DFT results

At the GGA-PBEsol level, AgTl2GaF6 (P-3m1) shows a shear modulus (Hill average) of 6.76 GPa, a Young's modulus (Hill average) of 17.52 GPa, an elastic constant C11 of 24.94 GPa, an elastic constant C12 of 8.18 GPa and an elastic constant C13 of 1.25 GPa. At the HSE level, B5Bi2As2Sb (R3m) shows a computed band gap of 0.95 eV. According to r²SCAN, Sc2SeP (P6_3/mmc) has a resistivity from phonons at 300 K (in the basal plane) of 14.94 μΩ cm, a resistivity from phonons at 300 K (along c) of 122.1 μΩ cm, an electron-phonon coupling constant λ of 0.222 and an electrons' mean free path at 300 K of 8.507 nm. According to r2SCAN+D3(BJ)-ATM, orthorhombic copper cadmium germanium sulfide has a volume of 19.5 Å³/atom. As measured, it has a volume of 19.85 Å³/atom (diffraction).